Calculated properties

## A15 Nb₃Sn
PBE+D3 results
isotropic shear modulus: 39.1 GPa
orientation-averaged Young's modulus: 109 GPa
orientation-averaged Poisson's ratio: 0.397
single-crystal elastic constant C11: 241 GPa
single-crystal elastic constant C12: 146 GPa
single-crystal elastic constant C13: 146 GPa
observed: Young's modulus = 130 GPa (A15, polycrystal, 300 K, reacted layer, about 1-2 at.% Cu, slightly Sn-poor, vibrating reed), C11 = 253.8 GPa (single crystal, 300 K, ultrasonic velocity), C12 = 112.4 GPa (single crystal, 300 K, 24.5 at.% Sn, ultrasonic)